[PBEsol] InGeP (P63mc), -4.5% biaxial strain in the (11-20) plane: spectral reflectance at 589 nm = 70.20 %, n(589 nm) = 3.163, n(193 nm) = 0.584, extinction coefficient k at 193 nm = 2.381
[TM] Hf3NbN (Pm-3m): ΔEf = -0.76 eV per atom
[PBEsol] NaCl-type lutetium bismuthide, -1.5% strain along [001], no Poisson relaxation: average DOS within approximately ±0.2 eV of the Fermi level = 0.153 states/eV per atom, mean Fermi speed = 7.786 10⁵ m/s, strain energy Es = 3.495 meV per atom, longitudinal stress in uniaxial tension (+) or compression (−) = -2.511 GPa
[PBEsol] Bi2ZrTi3P2 (#187), pressure: 5 GPa: average DOS within approximately ±0.4 eV of the Fermi level = 0.488 states/eV per atom
[PBEsol] α-zinc phosphide (#137), (001) biaxial strain, ε = -2%: atomic volume = 17.5 Å³/atom [expt.: unstrained Zn3P2 (P42/nmc): volume 18.59 Å³/atom (diffraction)]
[PET-MAD-S 1.6 (machine-learned potential)] Au3Cu2Sb (#65): ΔEf = 0.09 eV per atom
[PET-MAD-S 1.6 (machine-learned potential)] Ag5Cu3 (I4mm): ΔEf = 0.08 eV per atom
[MACE-MPA-0+D3(BJ) (machine-learned potential)] Pd2Ba2SeS3 (#5): bulk modulus B = 46 GPa
[r2SCAN+SOC] Bi3AuPd4Ba2 (#115): average DOS within approximately ±0.2 eV of the Fermi level = 0.483 states/eV per atom
[LDA] InCu2Y2 (#127): average DOS within approximately ±0.2 eV of the Fermi level = 0.780 states/eV per atom
[HISS] In3PtPd2Zr3 (#189): atomic volume = 19.3 Å³/atom
[AM05] TaK3SeTe3 (#36), Cm-type order, 39% pairs of dissimilar atoms (remark: doubtful: it includes the strain energy of another functional's geometry): total energy with respect to the R3m-ordered phase = 1.524 meV per atom
[HSE06+BSE] PbFBr (#63): Eb (lowest direct exciton) = 0.592 eV, lowest bright exciton energy = 3.221 eV, refractive index at λ = 589 nm from the Bethe–Salpeter equation = 2.535
[r²SCAN] Zr6TiY (#187), lattice parameters set to ScTiZr6 values: average nearest-neighbor distance = 3.135 Å, average distance from the Y site to its 12 nearest neighbors = 3.193 Å
[PBEsol] Co3RuNbTa (#160), (11-20) biaxial strain, ε = +1.6%: out-of-plane strain normal to (11-20) = -1.287 %
[PET-OMat-S (machine-learned potential)] AlCo5 (#189), (0001) plane strained biaxially by +2%, remaining dimensions unchanged: strain energy Es = 11.44 meV per atom, direction-averaged in-plane stress σip (positive for tension) = 7.840 GPa
[rev-vdW-DF2] HfZrMoTe6 (P3m1): average DOS within approximately ±0.2 eV of the Fermi level = 0.421 states/eV per atom
[PET-OMat-S (machine-learned potential)] ScNaTe2 (#166): atomic volume = 29.4 Å³/atom
[r2SCAN+rVV10] GeSn4S7Se3 (P3m1): directionally averaged hole effective mass (harmonic mean) = 0.572 m_0
[PET-OMat-S (machine-learned potential)] Ag4Sr2Ba (#71): bulk modulus B = 29 GPa
[r²SCAN] Al2Mg3O6 (#160): atomic volume = 10.4 Å³/atom
[PET-OMAD-S (machine-learned potential)] Sn3Ru7 (#12) (remark: without LO-TO splitting): highest optical phonon frequency at Γ = 231 cm^-1
[WC] Sc3Sb2Bi (#194): calculated bandgap = 0.00 eV
[r2SCAN0] SrNa2Se2 (#164), (11-20) biaxial strain, ε = -1%: calculated bandgap = 4.37 eV
[PBE0] BaAgBi (P63/mmc), -3% biaxial strain in the (11-20) plane (remark: doubtful: the k-points may have missed a band edge, or a crossing of bands): calculated min. direct gap = 0.530 eV
[PBEsol] Ni12PtFeCo4 (#2), [100] axis strained uniaxially by +1%: total magnetic moment per atom = 0.97 μB per atom
[PBEsol] Zr4GeC2Se (#187): ΔEf = -1.11 eV per atom
[r²SCAN] NiAg8 (#139): average DOS within approximately ±0.2 eV of the Fermi level = 0.308 states/eV per atom
[GLLB-SC] Ba2H3Br (#164): average electron effective mass = 0.56 m_0
[r²SCAN] MgZn3S2Te2 (R3m), on the lattice of CdZn3S2Te2: average nearest-neighbor distance = 2.467 Å, average distance from the Mg site to its 4 nearest neighbors = 2.718 Å
[TPSS] CrNaCs2F6 (#225): atomic volume = 16.9 Å³/atom [expt.: CrNaCs2F6 (R-3m): volume 16.88 Å³/atom (diffraction)]
[EV93] BaSiTe3 (#12) (remark: doubtful): directionally averaged hole effective mass (harmonic mean) = 0.552 m_0